DFT results

TiIr<sub>2</sub>Al intermetallic (space group I4/mmm, #139) was studied in r2SCAN, where its ab-plane electron-phonon resistivity at room temperature equals 323.5 μΩ·cm, its c-axis electron-phonon resistivity at room temperature equals 11.09 μΩ·cm, its λ equals 0.602 and its average distance an electron travels between collisions at room temperature equals 7.504 nm.
Rb<sub>2</sub>LuGaBrCl<sub>5</sub> (space group P1, #1) was studied in LDA, where its hole effective mass (harmonic mean over directions) equals 0.736 m_e.
barium disilicide (BaSi<sub>2</sub>) (space group P6/mmm, #191) (biaxial ε<sub>∥</sub> = -3%, (11-20) plane) was studied in MS-B86bl (remark: doubtful), where its E<sub>strained</sub> − E<sub>unstrained</sub> equals 14.53 meV per atom.
MoRu<sub>3</sub> intermetallic (space group P6<sub>3</sub>/mmc, #194) was studied in HISS, where its electronic density of states near the Fermi level (within about 0.2 eV) equals 0.752 states/eV per atom.
MgCd4O5 (space group I-4) (-2.25% uniaxial strain along [001]) was studied in HSE06, where its average volume per atom equals 15.2 Å³/atom.
InGaAs2 (space group P4/nmm) was studied in LDA (remark: doubtful), where its electronic density of states near the Fermi level (within about 0.4 eV) equals 0.363 states/eV per atom.
Within HSE06, ilmenite-type magnesium metagermanate is found to have a lowest ω<sub>opt</sub>(Γ) (< 0 if imaginary) of 205.6 cm-1.
Within HSE06, K<sub>2</sub>ThPbSeS<sub>3</sub> (space group Pm, #6) is found to have a calculated electronic band gap of 2.53 eV.
ordered Zn<sub>0.5</sub>Hg<sub>0.5</sub>Se (space group P3m1, #156) was studied in Stillinger-Weber (force field), where its elastic modulus C<sub>44</sub> equals 18.19 GPa, its ν<sub>H</sub> equals 0.328, its polycrystalline P-wave velocity equals 3.594 km/s, its polycrystalline transverse sound velocity equals 1.817 km/s and its Debye temperature from elastic constants equals 206.6 K.
Y<sub>3</sub>SeS<sub>2</sub> (space group P-3m1, #164) was studied in r2SCAN+SOC, where its average volume per atom equals 22.0 Å³/atom.
the tantalum molybdenum carbide TaMo<sub>2</sub>C (space group P6<sub>3</sub>/mmc, #194) was studied in SCAN (remark: doubtful: it includes the strain energy of another functional's geometry), where its ΔE<sub>f</sub> equals 0.01 eV/atom.
Ta3NbCo4Ge4 (space group P-43m) was studied in r2SCAN, where its calculated direct band gap equals 1.728 eV.
Within r2SCAN+rVV10, ordered InGaTe<sub>2.5</sub>S<sub>0.5</sub> (space group Cm, #8) is found to have a calculated electronic band gap of 0.58 eV.
monoclinic silver carbonate (+1.5% shear, axes [001] and [010]) was studied in PBEsol, where its E<sub>strained</sub> − E<sub>unstrained</sub> equals 0.211 meV per atom and its τ equals 0.363 GPa.
Within PET-OMat-S (machine-learned potential), the lead gallium telluride PbGa<sub>2</sub>Te<sub>4</sub> (space group Cccm, #66) (remark: without LO-TO splitting) is found to have a highest phonon wavenumber at q = 0 (without LO–TO splitting) of 221 cm-1.
stannane (SnH<sub>4</sub>) (space group C2/c, #15) (P = 1 GPa) was studied in optPBE-vdW, where its lowest ω<sub>opt</sub>(Γ) (< 0 if imaginary) equals 36.18 cm-1.
Zn2Cd3Te5 (space group I-4m2) was studied in PBEsol (remark: doubtful), where its ε(0) equals 11.9.
Ag<sub>7</sub>Cu intermetallic (space group Fm-3m, #225) was studied in MACE-MPA-0 (machine-learned potential), where its Hill shear modulus equals 27.86 GPa, its isotropic Young's modulus in the Voigt–Reuss–Hill (VRH) scheme equals 75.49 GPa, its elastic modulus C<sub>11</sub> equals 105.8 GPa, its elastic modulus C<sub>12</sub> equals 76.93 GPa, its elastic modulus C<sub>44</sub> equals 43.22 GPa and its ν<sub>H</sub> equals 0.355.
Within r2SCAN, aluminium vanadate (AlVO<sub>4</sub>) (space group F-43m, #216) (P = 1.5 GPa) is found to have an average volume per atom of 20.7 Å³/atom.
Within PBEsol, anatase (titanium dioxide) (+3% shear, axes [001] and [100]) (remark: doubtful: the differences between the cells may be largely numerical noise or rounding) is found to have a lowest ω<sub>opt</sub>(Γ) (< 0 if imaginary) of 134.4 cm-1.
Within PBEsol, LiAgIn2S4 (space group I-4) (on the lattice of LiAgGa2S4) (remark: without LO-TO splitting) is found to have a highest phonon wavenumber at q = 0 (without LO–TO splitting) of 499 cm-1.
ordered BaTeSe<sub>0.5</sub>S<sub>0.5</sub> (space group P1, #1) (biaxial ε<sub>∥</sub> = -1.2%, (001) plane) was studied in PBEsol, where its lowest ω<sub>opt</sub>(Γ) (< 0 if imaginary) equals 30.46 cm-1.
Within r2SCAN+D3(BJ), sodium cadmium phosphate (NaCdPO<sub>4</sub>) (space group I-4, #82) (biaxial ε<sub>∥</sub> = +1.5%, (100) plane) is found to have a ⟨ε<sub>∞</sub>⟩ of 2.446 and an orientationally averaged refractive index in the long-wavelength limit of 1.564.
Within evGW0@r2SCAN, ordered In<sub>0.8</sub>Al<sub>0.2</sub>Sb (space group I-4, #82) is found to have a calculated electronic band gap of 0.71 eV.
Within WC, iridium (Ir) (space group I4/mmm, #139) is found to have an electronic density of states near the Fermi level (within about 0.2 eV) of 1.194 states/eV per atom and an average band velocity magnitude at E<sub>F</sub> of 6.506 10⁵ m/s.
InGa<sub>3</sub>P<sub>3</sub>Bi (space group R3m, #160) was studied in LDA, where its electronic density of states near the Fermi level (within about 0.2 eV) equals 0.098 states/eV per atom.
Within PET-OMat-S (machine-learned potential), CaIn2S4 (space group Cccm) is found to have an average volume per atom of 25.0 Å³/atom. When CaIn2S4 (Fd-3m) is measured, the volume is 22.33 Å³/atom (diffraction).
PbTa2O6 (space group P4/mmm) was studied in r2SCANh, where its average volume per atom equals 13.8 Å³/atom.
Within HSE06, zinc selenide (ZnSe) (+3% [001] uniaxial strain, lateral dimensions fixed) is found to have a calculated electronic band gap of 2.25 eV. In experiments on unstrained ZnSe (F-43m), the band gap is 2.58 eV (298 K).
Within TM, Bi2Sb2S3Se3 (space group R3m) (remark: doubtful) is found to have a hole effective mass (harmonic mean over directions) of 1.342 m_e.
the beryllium copper indium telluride Be<sub>2</sub>CuInTe<sub>4</sub> (space group I-42m, #121) was studied in PBEsol, where its Debye temperature from elastic constants equals 248.5 K.
Cu3Au-type VPt<sub>3</sub> (+1.5% strain applied along the [001] axis) was studied in r2SCAN+SOC, where its electronic density of states near the Fermi level (within about 0.2 eV) equals 0.940 states/eV per atom, its maximum local spin moment equals 1.688 Bohr magnetons and its largest magnitude of the atomic orbital moment μ<sub>L</sub> equals 0.048 Bohr magnetons. Experiment gives unstrained VPt3 (phase not stated) an ordered moment of 1 μB (for V, 1.7 K, atomically ordered).